First-principles data

r2SCAN meta-GGA predicts that Li4PdCd (Cmcm) has a formation enthalpy of -0.3 eV atom⁻¹. r2SCAN shifted to the HSE06 gap gives Cs2RbTlF6 (Fm-3m) a threshold energy for direct absorption of 10 per micrometer of 6.94 eV, a direct contribution to the absorption coefficient at 589 nm of 0.00 per μm and an ideal solar conversion efficiency of a 0.5 micron thick PV cell without phonon-assisted absorption of 0.0 %. HSE06 hybrid DFT predicts that CuPO3F (P-1) has a maximum absolute local magnetic moment on Cu (atomic-sphere integration) of 0.80 Bohr magnetons. r2SCAN meta-GGA gives Ti4Rh7Ge6 (No. 229) a number of electrons in occupied 3d states per Ti atom of 2.8, an occupied Ti 3d band centre relative to EF of -2.43 eV, a number of electrons in occupied 4d states per Rh atom of 8.3, an occupied Rh 4d band centre relative to EF of -3.40 eV, a number of electrons in occupied 4s states per Ge atom of 1.4 and an occupied Ge 4s band centre relative to EF of -9.80 eV. r2SCAN meta-GGA predicts that Ti3Ni2Ga3 (No. 189) has a dip position in the reflection spectrum of 400 nm and a R at the reflectance dip of 46 %. r2SCAN+rVV10 predicts that Fr2LiGdBr6 (No. 225) has a mean net atomic charge of Fr from Bader analysis of 0.86 e, a mean net atomic charge of Li from Bader analysis of 0.92 e, a mean net atomic charge of Gd from Bader analysis of 1.99 e and a mean net atomic charge of Br from Bader analysis of -0.77 e. r2SCAN+rVV10 shifted to the HSE06 gap predicts that HgNpSnBr6 (No. 149) has a calculated absorption onset energy minus bandgap of 0.10 eV, a threshold energy for direct absorption of 10 per micrometer of 1.39 eV, a direct contribution to the absorption coefficient at 589 nm of 6.5 per μm and an ideal solar conversion efficiency of a 0.5 micron thick PV cell without phonon-assisted absorption of 24.1 %. r2SCAN+U gives MgCrO3 (No. 2) an electron DOS effective mass of 3.5 m_0, a NC (300 K) of 1.6e+20 per cm³, a spacing of the two lowest conduction bands in the spin channel of the CBM of 0.16 eV, an opposite-spin CB edge relative to the overall CB minimum of 1.56 eV, an effective hole mass of 3.4 m_0 and a valence band DOS mass of 3.4 m_0. r2SCAN meta-GGA gives V3Rh2 (I4/mmm) (remark: metallic, and in good metals electrons carry most of the heat) a K/G of 3.15, a longitudinal sound velocity vL of 5.83 km s⁻¹, a transverse sound velocity of 2.75 km s⁻¹, a Debye sound velocity vD of 3.10 km s⁻¹, a θ_Debye of 387 K and an amorphous limit of the lattice thermal conductivity of 1.1 W m-1 K-1. r2SCAN meta-GGA predicts that Sr3MgGeN4 (Pnna) has an energy spacing of the two uppermost valence bands of 0.00 eV. r2SCAN meta-GGA predicts that TiCoZnAl (No. 216) has an absorptive part of the interband relative permittivity at 0.5 eV of 37, an absorptive part of the interband relative permittivity at 0.75 eV of 22, an absorptive part of the interband relative permittivity at 1 eV of 26, an absorptive part of the interband relative permittivity at 1.25 eV of 43, an absorptive part of the interband relative permittivity at 1.5 eV of 43 and an absorptive part of the interband relative permittivity at 2 eV of 22. HSE06 hybrid DFT predicts that Cu3AuSn (No. 198) has a calculated band gap of 0.0 eV. r2SCAN+rVV10 gives GeSe (R-3m) a B0 of 33 GPa. In experiments on GeSe (Pnma), the bulk modulus is 37.9 GPa. HSE06 hybrid DFT gives BaCuBi (No. 187) a calculated band gap of 0.1 eV. r2SCAN meta-GGA predicts that La4IrZn (No. 216) has an atomic volume of 29 A^3/atom. r2SCAN meta-GGA gives Nb4Mo3Re (No. 47) an atomic volume of 17 A^3/atom. r2SCAN meta-GGA predicts that La2Cu4ZnSn (No. 164) has a number of electrons in occupied 5d states per La atom of 2.5, an occupied La 5d band centre relative to EF of -2.06 eV, a number of electrons in occupied 4f states per La atom of 0.2, an occupied La 4f band centre relative to EF of -1.82 eV, a number of electrons in occupied 3d states per Cu atom of 9.7 and an occupied Cu 3d band centre relative to EF of -3.18 eV. r2SCAN meta-GGA gives Mg3Pt12Ge (No. 123) a volume-normalized absorption cross section of a small nanosphere in water (400–700 nm) of 12 μm²/μm³ and a volume-normalized absorption cross section of a small nanosphere in water (700–1350 nm) of 4.2 μm²/μm³. r2SCAN meta-GGA predicts that Cu6PS5Br (No. 161) has a mean net atomic charge of Cu from Bader analysis of 0.52 e, a mean net atomic charge of P from Bader analysis of 1.35 e, a mean net atomic charge of S from Bader analysis of -0.78 e and a mean net atomic charge of Br from Bader analysis of -0.60 e. r2SCAN+rVV10 predicts that BaGaAlS4 (No. 125) has a band-gap shift per unit pressure of 2.6 meV/GPa, a calculated hydrostatic deformation potential of the gap (dE_g/dlnV) of -0.10 eV, a calculated rate of change of the minimum vertical gap with the natural logarithm of volume of -0.59 eV and a bulk modulus of 36.6 GPa. r2SCAN meta-GGA gives Cu13Al3 (Amm2) an atomic volume of 12 A^3/atom. r2SCAN meta-GGA predicts that ZrTaSn (No. 139) has an average QTAIM atomic volume of Zr of 16.7 Å^3, an average QTAIM atomic volume of Ta of 19.1 Å^3 and an average QTAIM atomic volume of Sn of 27.7 Å^3. r2SCAN meta-GGA predicts that Na2MgHfO4 (P2/m) has a number of electrons in occupied 5d states per Hf atom of 1.8, a centre of gravity of the occupied Hf 5d states with respect to the top of the valence band of -2.98 eV, a number of electrons in occupied 2p states per O atom of 5.2 and a centre of gravity of the occupied O 2p states with respect to the top of the valence band of -1.72 eV. r2SCAN meta-GGA predicts that Ag3ZnAl6 (No. 164) has an absorptive part of the interband relative permittivity at 0.5 eV of 211, an absorptive part of the interband relative permittivity at 0.75 eV of 100, an absorptive part of the interband relative permittivity at 1 eV of 80, an absorptive part of the interband relative permittivity at 1.25 eV of 75, an absorptive part of the interband relative permittivity at 1.5 eV of 46 and an absorptive part of the interband relative permittivity at 2 eV of 24.